Calculated properties

As measured, C4H6N4O4 (R-3) at ambient pressure has a volume of 9.41 Å³/atom (293 K, diffraction).
Task: estimate the r2SCAN+D3(BJ) result for C4H6N4O4 (R-3) (at 6 GPa).
Answer: volume 8 Å³/atom

Task: estimate the HISS+SOC result for rhombohedral AgLuS$_2$ (#166).
Answer: calculated smallest direct gap 3.975 eV

Q: What does PET-OMAD-S (machine-learned potential) give for CdPb4S3Se2 (I4/mmm)?
A: The shear modulus (Hill average) is 16.64 GPa, the Young's modulus (Hill average) is 44.65 GPa, the elastic constant C11 is 79.01 GPa, the elastic constant C12 is 49.43 GPa, the elastic constant C13 is 12.75 GPa and the elastic constant C33 is 115.2 GPa.

Measurements on BaSnO3 (Pm-3m) at ambient pressure find a volume of 13.87 Å³/atom (diffraction).
Task: estimate the vdW-DF2 result for cubic barium tin oxide (external pressure of 2 GPa).
Answer: volume 15 Å³/atom

Task: estimate the PBEsol result for orthorhombic Zr$_3$ZnP (#63) (remark: without LO-TO splitting).
Answer: highest zone-center phonon 452 cm-1

Task: estimate the MGGAC result for tetragonal LiCd$_2$GaS$_4$ (#82).
Answer: hole mass (harmonic mean over directions) 0.596 m_e

Q: What does vdW-DF-cx give for rhombohedral Mg$_3$ZnSTe$_3$ (#160)?
A: The calculated smallest direct gap is 1.588 eV.

Task: estimate the mBEEF result for monoclinic SnMnS$_3$ (#11).
Answer: magnetic moment 0.6 μB/atom

Task: estimate the HLE17 result for orthorhombic IrCo$_3$Ni (#44).
Answer: density of states within about 0.4 eV of the Fermi level 1.077 states/eV per atom and largest spin moment on one atom 1.826 μB

Q: What does r2SCAN give for A15 Ti$_3$Pt (+2.25% [110]/[001] shear strain)?
A: The mean distance to the nearest neighbour is 2.581 Å, the shortest distance from Ti to its first shell of neighbours is 2.513 Å and the longest distance from Ti to its first shell of neighbours is 3.103 Å.

Q: What does r2SCAN give for orthorhombic AgSbSe (#62)?
A: The calculated smallest direct gap is 0.155 eV.

Task: estimate the rVV10 result for monoclinic C$_2$H$_4$O$_2$SSe (#7).
Answer: electron effective mass 0.99 m_e

Task: estimate the GLLB-SC result for trigonal ordered Sc$_{0.5}$Ga$_{0.5}$N (#156) (external pressure of 3 GPa).
Answer: electron effective mass 0.24 m_e

Q: What does PBEsol give for Sc5Si4 (C2/m)?
A: The bulk modulus is 99 GPa.

Task: estimate the PBEsol result for orthorhombic Mg$_2$AgF$_5$ (#63) (remark: doubtful).
Answer: hole mass (harmonic mean over directions) 4.127 m_e

Task: estimate the rVV10 result for rhombohedral potassium hexaiodotellurate (#148) (remark: doubtful).
Answer: hole mass (harmonic mean over directions) 1.270 m_e